half-Heusler LiAuSb
functional: linear response in PBEsol
EPC constant λ: 0.42

W2B (space group I4/m)
functional: linear response in PBEsol
EPC constant λ: 0.69

Li8Sb3 (space group Immm)
functional: linear response in PBEsol
EPC constant λ: 0.32

CuBe4 (space group P-3m1, #164)
functional: linear response in r²SCAN
EPC constant λ: 0.37

TiSiS (space group I4/mmm, #139)
functional: linear response in PBEsol
EPC constant λ: 0.26

Zr5Pb3Se (space group P63/mcm, #193)
functional: linear response in r²SCAN
EPC constant λ: 0.23

Zr2PI2 (space group P-3m1)
functional: linear response in PBEsol
EPC constant λ: 0.28

Cr3Si-type Mo3Pt
functional: linear response in PBEsol
EPC constant λ: 1.02

NaBe2P2 (space group P-3m1, #164)
functional: linear response in PBEsol
EPC constant λ: 0.72

Pt3Ga (space group P4/mbm, #127)
functional: linear response in r²SCAN
EPC constant λ: 0.38

Ti3NbPb2C2 (space group P3m1, #156)
functional: linear response in PBEsol
EPC constant λ: 0.57

LiSn (space group I213, #199)
functional: linear response in PBEsol
EPC constant λ: 0.73

CuNb2Se4 (space group P3m1)
functional: linear response in r²SCAN
EPC constant λ: 1.08

Ba3Pd (space group P-3m1)
functional: linear response in PBEsol
EPC constant λ: 0.19

Li5Pd4 (space group P-3m1, #164)
functional: linear response in PBEsol
EPC constant λ: 0.19

Ti4In2CN (space group P-3m1, #164)
functional: linear response in PBEsol
EPC constant λ: 0.27

Zr3Zn (space group Pm-3m, #221)
functional: linear response in PBEsol
EPC constant λ: 0.49

LaInSn2 (space group P4/mmm, #123)
functional: linear response in PBEsol
EPC constant λ: 0.51

Na2AgSn (space group F-43m, #216)
functional: linear response in PBEsol
EPC constant λ: 0.40

Pd2AgAu (space group I4/mmm, #139)
functional: linear response in PBEsol
EPC constant λ: 0.13

Ta2B (space group I4/m, #87)
functional: linear response in PBEsol
EPC constant λ: 0.39

LiRhGa2 (space group Fm-3m)
functional: linear response in PBEsol
EPC constant λ: 0.73
expt.: electron–phonon coupling constant = 0.52 (polycrystal, by McMillan's formula, inverted McMillan formula from Tc and the Debye temperature)

Th2Pb (space group I4/mcm, #140)
functional: linear response in PBEsol
EPC constant λ: 0.35

hexagonal TiB2
functional: linear response in PBEsol
EPC constant λ: 0.12